compound & symmetry & case & theory & remark & result & experiment \\
\hline
Zr2Ti3N5 & Immm & (010) surface, 8.8 Å film & HSE06 & - & calculated electronic band gap 0.00 eV & - \\
cubic inverse perovskite Ca$_{3}$GeO & - & Se-for-O substitution, site fraction 1/8 & OFR2 & doubtful: it includes the strain energy of another functional's geometry & substitution energy E$_{sub}$ 5.11 eV & - \\
WMoS2Se2 & C2/m & sheet, 2 layers & vdW-DF3-opt2 & - & calculated electronic band gap 1.44 eV & WMoS2Se2 (alloy, P63/mmc): optical gap 1.74 eV (nanostructure, UV-Vis absorbance) \\
Al2In4N4SbP & Cm & - & MACE-MPA-0 (machine-learned potential) & - & Voigt–Reuss–Hill shear modulus 31.46 GPa; Young's modulus (Voigt–Reuss–Hill average) 84.92 GPa; max. Γ phonon freq. (computed cell) 649.8 cm^-1; mixing energy relative to AlIn$_{2}$N$_{2}$P and AlIn$_{2}$N$_{2}$Sb in the Imm2 structure 22.91 meV/atom; ν$_{H}$ 0.349; polycrystalline P-wave velocity 4.945 km s⁻¹ & - \\
HfZr$_{3}$Pt$_{4}$Ga$_{2}$Bi$_{2}$ & C2, No. 5 & - & HSE06 & - & crystal density 11.74 g/cm3; average nearest-neighbor distance 2.677 Å; lattice constant a 8.952 Å; cell length b 12.62 Å; lattice constant c 6.328 Å; β angle of the conventional unit cell 134.9 ° & - \\
Be3N2 & P63/mmc & (10-10) surface, 7.4 Å film & r2SCAN & - & surface energy γ 1.85 J m⁻² & - \\
NbMo (100) surface & P4/nmm, No. 129 & slab thickness = 6.8 Å & HSE06 & - & calculated electronic band gap 0.00 eV & - \\
Ta$_{10}$W (001) surface & C2/m, No. 12 & slab thickness = 6.2 Å & LDA & doubtful: it includes the strain energy of another functional's geometry & surface energy γ 3.32 J m⁻² & - \\
L21 ZrCo$_{2}$Al & - & Ti-for-Zr substitution, site fraction 1/8 & v2-sregTM & - & density of states N(E) averaged over approximately E$_{F}$ ± 0.4 eV 0.405 states/eV per atom; degree of spin polarisation around E$_{F}$ 83.51 %; net spin magnetic moment per cell 8.004 μB; highest spin moment of any atom 0.683 μB & - \\
Ta$_{6}$Al$_{7}$ & - & (10-11) film, about 13 Å thick, with gallium in place of the outermost aluminum & HSE06 & - & density of states N(E) averaged over approximately E$_{F}$ ± 0.2 eV 0.444 states/eV per atom & - \\
ordered In$_{0.5}$Al$_{0.5}$Se & C2/c, No. 15 & - & r2SCAN & - & harmonic mean of the directional hole effective masses 0.478 m0 & - \\
YScIrNi & F-43m & neutral Ir-on-Ni antisite, 32-atom cell & r2SCAN & - & density of states N(E) averaged over approximately E$_{F}$ ± 0.4 eV 0.521 states/eV per atom & - \\
TaSn$_{4}$Se$_{10}$ & P-3m1, No. 164 & Cl-for-Se substitution (site 2 of 5), site fraction 1/30 & HSE06+D3(BJ) & - & substitution energy E$_{sub}$ -0.34 eV & - \\
Ni4In6BiSb & Amm2 & - & r²SCAN+rVV10 & - & density of states N(E) averaged over approximately E$_{F}$ ± 0.4 eV 0.457 states/eV per atom; mixing energy relative to Ni$_{2}$In$_{3}$Bi and Ni$_{2}$In$_{3}$Sb in the Fmm2 structure -1.843 meV/atom & - \\
LaZnSi & P63/mmc & neutral Si interstitial, 36-atom cell & vdW-DF-cx & - & density of states N(E) averaged over approximately E$_{F}$ ± 0.4 eV 0.499 states/eV per atom & - \\
PtNi$_{3}$ & Cmmm, No. 65 & neutral H in an interstitial position, 32-atom host supercell & r2SCAN & - & density of states N(E) averaged over approximately E$_{F}$ ± 0.4 eV 1.096 states/eV per atom; degree of spin polarisation around E$_{F}$ -72.69 %; net spin magnetic moment per cell 21.45 μB; highest spin moment of any atom 0.874 μB & - \\
VMn$_{2}$Al$_{5}$ (100) surface & I4/mmm, No. 139 & slab thickness = 3.8 Å & r2SCAN & - & calculated electronic band gap 0.00 eV & - \\
MnGe$_{2}$Cl$_{6}$ & C2/m, No. 12 & neutral H in an interstitial position, 27-atom supercell, referenced to the pure elements & LDA & doubtful: it includes the strain energy of another functional's geometry & formation energy 0.88 eV & - \\
LaPdSiGe & Amm2, No. 38 & - & r2SCAN & - & heat of formation -0.89 eV atom⁻¹ & - \\
V$_{3}$Mo$_{5}$ & P4/mmm, No. 123 & - & r2SCAN & - & density of states N(E) averaged over approximately E$_{F}$ ± 0.4 eV 0.604 states/eV per atom & - \\
alpha′-Ag3In & Pm-3m & Bi substituting for In, 1 in 8 & HSE06 & doubtful & substitution energy E$_{sub}$ 0.48 eV & - \\
CdP2 & Pna21 & Ir substituting for Cd, 1 in 16 & AM05 & doubtful: it includes the strain energy of another functional's geometry & substitution energy E$_{sub}$ 1.14 eV & - \\
PdNi$_{2}$Sn$_{4}$ & R-3m, No. 166 & neutral Sn-on-Pd antisite, 28-atom supercell, referenced to the pure elements & r2SCAN & doubtful & formation energy 1.53 eV & - \\
CrAsSe (001) surface & P2$_{1}$3, No. 198 & slab thickness = 6.0 Å & PBEsol & - & highest spin moment of any atom 2.727 μB & - \\